crystal	symmetry	case	observed	theory	remark	result
PdRhY2	I4/mmm, #139	-	-	r2SCAN+D3(BJ)	-	density of states within about 0.4 eV of the Fermi level 0.498 states/eV per atom
AuMgSb	I-4m2, #119	biaxially strained by -2% in the (001) plane	-	DFT-PBEsol	-	density of states within about 0.4 eV of the Fermi level 0.188 states/eV per atom
sanmartinite (zinc tungstate)	-	cobalt atom occupying a zinc lattice site, substituted fraction x = 1/8	-	hybrid DFT (HSE06)	-	calculated widest gap near the Fermi level 3.788 eV; calculated gap between filled and empty levels 3.788 eV; net spin moment of the cell 3 μB; largest spin moment on one atom 2.706 μB
CaFeSn3	I4mm	(100) surface, 4.7 Å film	-	DFT-PBEsol	-	density of states within about 0.2 eV of the Fermi level 0.923 states/eV per atom; spin polarisation near the Fermi level -32.28 %; largest spin moment on one atom 2.120 μB
CoMgO3	R-3, #148	fluorine atom occupying an oxygen lattice site, substituted fraction x = 1/24	-	r2SCAN+rVV10	-	net spin moment of the cell 7 μB; largest spin moment on one atom 0.799 μB
Al7CaNi5	C2, #5	silicon atom occupying an aluminum lattice site (next to 6 Al and 4 Ni), substituted fraction x = 1/14	-	optPBE-vdW	doubtful: it includes the strain energy of another functional's geometry	substitution energy 0.13 eV
BiSb5Se9	P31m, #157	-	-	PET-MAD-S 1.6+D3(BJ) (machine-learned potential)	-	bulk modulus 34 GPa
BiLa14Mg	P4/mmm, #123	neutral missing lanthanum atom (site 5 of 5), 32-atom supercell, referenced to the pure elements	-	hybrid DFT (HSE06)	doubtful: it includes the strain energy of another functional's geometry	defect formation energy 1.08 eV
BaSrAg2Au2Sn2Se8	P2	-	-	PBE0	doubtful: it includes the strain energy of another functional's geometry	energy of mixing from BaAgAuSnSe4 and SrAgAuSnSe4 in the C2 structure 1.233 meV/atom
ScPd2Sn	P63/mmc	(10-10) surface, 7.7 Å film	bulk ScPd2Sn (Fm-3m): band gap = 0 eV (a metal, no gap)	DFT (r2SCAN)	-	calculated band gap 0.00 eV
BiO3V	Pnma, #62	-	-	hybrid DFT (HSE06)	-	calculated band gap 1.85 eV
AlCoV2	I4/mmm, #139	neutral antisite vanadium on the aluminum sublattice, 32-atom supercell	-	r2SCAN+rVV10	doubtful	net spin moment of the cell 5.193 μB